{"compound": "tetragonal calcium nickel platinum silicide CaNiPtSi2", "space_group": "#119", "method": "r2SCAN", "cell volume per atom [Å³/atom]": 16.3}
{"compound": "monoclinic Ni3Rh4Ir intermetallic", "space_group": "#12", "method": "r2SCAN", "cell volume per atom [Å³/atom]": 12.8}
{"compound": "monoclinic Ca8Ir2Ga intermetallic", "space_group": "#12", "method": "r2SCAN", "cell volume per atom [Å³/atom]": 29.3}
{"compound": "orthorhombic calcium ytterbium bromide CaYbBr4", "space_group": "#65", "method": "r²SCAN+rVV10", "cell volume per atom [Å³/atom]": 32.9}
{"compound": "Sr2CaZnN", "space_group": "P4/mmm", "method": "r²SCAN+rVV10", "cell volume per atom [Å³/atom]": 26.5}
{"compound": "orthorhombic BaSrMg intermetallic", "space_group": "#62", "method": "r2SCAN", "cell volume per atom [Å³/atom]": 46.8}
{"compound": "orthorhombic Y3Cu5Al6 intermetallic", "space_group": "#59", "method": "r2SCAN", "cell volume per atom [Å³/atom]": 17.1}
{"compound": "monoclinic Ag2Au3Zn4 intermetallic", "space_group": "#12", "method": "r2SCAN", "cell volume per atom [Å³/atom]": 15.8}
{"compound": "triclinic Ca2Fe2Si5O14(OH)", "space_group": "#2", "method": "r²SCAN+U", "cell volume per atom [Å³/atom]": 11.3, "measured": "volume 11.68 Å³/atom (diffraction)"}
{"compound": "Co2Rh5Ir2", "space_group": "C2/m", "method": "r2SCAN", "cell volume per atom [Å³/atom]": 13.3}
{"compound": "Mg3Ag13", "space_group": "P4mm", "method": "r2SCAN", "cell volume per atom [Å³/atom]": 17.4}
{"compound": "YFeRhGe2", "space_group": "I-4m2", "method": "r2SCAN", "cell volume per atom [Å³/atom]": 17.2}
{"compound": "LiMnInCl4", "space_group": "P21/m", "method": "r²SCAN+U+rVV10", "cell volume per atom [Å³/atom]": 23.9}
{"compound": "Cs2LaNp3O12", "space_group": "C2/m", "method": "r²SCAN+U", "cell volume per atom [Å³/atom]": 19.4}
{"compound": "tetragonal calcium ruthenium carbide CaRu2C2", "space_group": "#139", "method": "r2SCAN", "cell volume per atom [Å³/atom]": 14.2}
{"compound": "rhombohedral In3Ga3Sn intermetallic", "space_group": "#148", "method": "r2SCAN", "cell volume per atom [Å³/atom]": 23.8}
{"compound": "orthorhombic C8H13NO5S", "space_group": "#36", "method": "r²SCAN+rVV10", "cell volume per atom [Å³/atom]": 8.9}
{"compound": "orthorhombic cesium gold americium selenide CsAuAmSe3", "space_group": "#63", "method": "r²SCAN+rVV10", "cell volume per atom [Å³/atom]": 29.7}
{"compound": "RbCaCeCl6", "space_group": "P-31c", "method": "r²SCAN+U", "cell volume per atom [Å³/atom]": 35.1}
{"compound": "orthorhombic Sc5Pd6Zn intermetallic", "space_group": "#71", "method": "r2SCAN", "cell volume per atom [Å³/atom]": 17.2}
{"compound": "rhombohedral thallium barium iridium oxide TlBa3IrO6", "space_group": "#167", "method": "r2SCAN", "cell volume per atom [Å³/atom]": 16.4}
{"compound": "tetragonal barium germanide Ba5Ge3", "space_group": "#130", "method": "r2SCAN", "cell volume per atom [Å³/atom]": 38.2, "measured": "volume 37.54 Å³/atom (298 K, diffraction)"}
{"compound": "triclinic C18H8CuF4N2O4", "space_group": "#2", "method": "r²SCAN+rVV10", "cell volume per atom [Å³/atom]": 10.1}
{"compound": "tetragonal barium scandium oxide Ba2Sc2O5", "space_group": "#123", "method": "r2SCAN", "cell volume per atom [Å³/atom]": 15.7}